| Formula | Space group | Case | Method | Remark | Result | expt. |
|---|---|---|---|---|---|---|
| CaMgCl4 | - | nanosheet | PET-OMat-S (machine-learned potential) | - | formation enthalpy -2.29 eV atom⁻¹ | - |
| GeSnSSe3 | - | sheet | DFT (PBE) | doubtful | IP 5.84 eV | - |
| RuZrN2 | R-3m, #166 | +1% biaxial strain in the (0001) plane | DFT (PBE) | without LO-TO splitting | highest optical phonon frequency at Γ 557 cm⁻¹ | - |
| CuAu2 | P-3m1, #164 | -0.75% biaxial strain in the (0001) plane | DFT (PBE) | - | V/N 16.1 Å³ per atom | - |
| Al2CoRu | P4/mmm, #123 | +2.25% shear strain between [110] and [001] | LAK | - | D(E) averaged from about 0.2 eV below to about 0.2 eV above EF 0.431 states/eV per atom; ⟨vF⟩ 4.988 10⁵ m/s; strain energy 2.740 meV per atom; tangential stress 3.070 GPa | - |
| MoLaCsO5 | P4/nmm, #129 | at 6 GPa | DFT (PBE) | - | calculated minimum vertical band gap 3.052 eV | - |
| ordered In0.5Ga0.5AlO3 | Cm, #8 | -1% uniaxial strain along [100] | HSE06@PBE | - | calculated minimum vertical band gap 3.852 eV | - |
| Mg2ZnO3 | I4/mmm | +1.5% biaxial strain in the (001) plane | DFT-LDA | - | strain energy 3.931 meV per atom; direction-averaged in-plane stress σip (positive for tension) 4.329 GPa | - |
| SiNi6Al | P4/mmm, #123 | - | DFT (PBE) | - | V/N 11.1 Å³ per atom | - |
| MoMnB2 | I-4m2, #119 | - | DFT (PBEsol) | - | volumetric mass density 7.811 g/cm³; average nearest-neighbor distance 2.014 Å; a 3.035 Å; lattice constant c 15.93 Å; Mn-site bond length averaged over the 7 nearest neighbours 2.172 Å | - |
| monoclinic Se | P21/c, #14 | -1% biaxial strain in the (001) plane | PBEsol+D3(BJ) | - | calculated band-gap energy 1.14 eV | unstrained Se (P21/c): optical gap = 2.2 eV (300 K, optical transmission) |
| NiPdGeSi | Pm, #6 | - | WC | - | D(E) averaged from about 0.2 eV below to about 0.2 eV above EF 0.257 states/eV per atom | - |
| BaZrTe3 | P63/mmc | - | PET-OMat-S (machine-learned potential) | - | lowest zone-centre optic mode frequency (negative when imaginary) -53.12 cm⁻¹ | - |
| WGe2 | I4/mmm, #139 | -0.5% biaxial strain in the (100) plane | DFT (PBE) | without LO-TO splitting | highest optical phonon frequency at Γ 263 cm⁻¹ | - |
| ordered In0.75Al0.25P0.75As0.25 | Aem2, #39 | +0.5% uniaxial strain along [010] | DFT (PBEsol) | - | a 8.240 Å; cell length b 8.261 Å; lattice constant c 11.58 Å; volumetric mass density 4.545 g/cm³; average nearest-neighbor distance 2.450 Å; d_min(In–first shell) 2.541 Å | - |
| AlBN2 | P3m1 | +1.5% shear strain between [1-100] and [11-20] | PET-MAD-S 1.6 (machine-learned potential) | without LO-TO splitting | highest optical phonon frequency at Γ 1046 cm⁻¹ | - |
| Ca3AsI3 | Pm-3m | - | DFT-LDA | - | elastic modulus C44 16.26 GPa; Poisson's ratio νH in the Hill approximation 0.241; longitudinal acoustic velocity (polycrystalline average) 4.002 km s⁻¹; aggregate shear-wave velocity VS 2.338 km s⁻¹; ΘD (elastic) 243.0 K | - |
| GeGa2Te4 | R-3m | +2.4% biaxial strain in the (0001) plane, other dimensions held | DFT-LDA | doubtful | strain energy 10.94 meV per atom | - |
| ordered NaCl0.8Br0.2 | R-3m, #166 | +2.4% biaxial strain in the (0001) plane | DFT (PBEsol) | - | a 4.098 Å; lattice constant c 47.97 Å; volumetric mass density 2.404 g/cm³; average nearest-neighbor distance 2.846 Å; d_min(Na–first shell) 2.835 Å; longest Na–neighbour distance in the first coordination sphere 2.936 Å | - |
| Mo2WN3 | Cm, #8 | - | PET-OMAD-S (machine-learned potential) | - | ΘD (elastic) 645.1 K | - |
| RuCo2NiSi8 | Pmmm | - | DFT (PBEsol) | - | D(E) averaged from about 0.4 eV below to about 0.4 eV above EF 0.338 states/eV per atom | - |
| ordered LiSn0.5Si0.5 | P63/mmc, #194 | at 2 GPa | rSCAN | - | D(E) averaged from about 0.2 eV below to about 0.2 eV above EF 0.360 states/eV per atom | - |
| ordered AlP0.5Sb0.5 | R3m, #160 | +3.6% shear strain between [1-100] and [11-20] | DFT (PBE) | - | calculated minimum vertical band gap 0.156 eV | - |
| PtCs2C2 | P-3m1, #164 | - | r2SCAN meta-GGA | - | V/N 29.4 Å³ per atom | volume = 28.71 Å³/atom (diffraction) |